formula	symmetry	system	theory	longitudinal sound speed in the polycrystalline material [km/s]	S-wave velocity of the polycrystalline material [km/s]	θ<sub>D</sub> from the mean sound velocity [K]	experiment
copper(I) chloride	F-43m, cubic	constrained to the CuBr lattice	r2SCAN meta-GGA	3.435	1.915	224.5	unstrained CuCl (F-43m): Debye temperature 179 K; unstrained CuCl (zincblende, F-43m): longitudinal speed of sound 3.512 km/s (Hill average from single-crystal stiffnesses, ultrasonic pulse), transverse speed of sound 1.456 km/s (Hill average from single-crystal stiffnesses, ultrasonic pulse)
CoIn<sub>2</sub>	Fm-3m, cubic	-	PET-OMat-S (machine-learned potential)	3.927	2.000	246.2	-
MgLa3O	Pm-3m	-	MACE-MPA-0 (machine-learned potential)	3.947	2.195	244.0	-
RuCu<sub>7</sub>	Fm-3m, cubic	-	PET-OMat-S (machine-learned potential)	4.858	2.283	332.1	-
FeCo<sub>2</sub>Pb	Fm-3m, cubic	-	SevenNet-0 (machine-learned potential)	4.140	1.427	200.3	-
CoCu<sub>11</sub>	C2/m, monoclinic	-	GGA-PBEsol	5.224	2.578	384.8	-
TaPt<sub>2</sub>Ni	I4/mmm, tetragonal	-	GGA-PBEsol	4.956	2.622	359.5	-
GaAl4P5	I-4m2	-	HSE06 hybrid DFT	7.514	4.410	532.2	-
TiTaWCo	F-43m, cubic	-	EAM (force field)	4.397	2.029	270.6	-
HfZrRuCo	F-43m, cubic	-	MACE-MPA-0 (machine-learned potential)	4.636	2.242	293.4	-
V3IrN	Pm-3m	-	PET-OMat-S (machine-learned potential)	6.101	2.868	419.8	-
TiCu<sub>4</sub>Cd	F-43m, cubic	constrained to the ZrCu<sub>4</sub>Cd lattice	MACE-MPA-0 (machine-learned potential)	4.223	2.320	314.6	-
Sc<sub>2</sub>TiGe	Cmcm, orthorhombic	constrained to the TiNb<sub>2</sub>Ge lattice	r2SCAN meta-GGA	6.686	3.594	467.6	-
CoNi<sub>4</sub>Cu<sub>2</sub>	C2/m, monoclinic	-	GGA-PBEsol	5.986	3.150	477.0	-
L12-ordered AgCu<sub>3</sub>	-	constrained to the PdCu<sub>3</sub> lattice	PET-MAD-S 1.6 (machine-learned potential)	4.713	2.288	331.1	-
Nb<sub>4</sub>Mn<sub>4</sub>Ni<sub>4</sub>Tl<sub>3</sub>Ga	P-43m, cubic	constrained to the Nb<sub>4</sub>Mn<sub>4</sub>Ni<sub>4</sub>Al<sub>3</sub>Ga lattice	MACE-MPA-0 (machine-learned potential)	5.405	2.649	371.3	-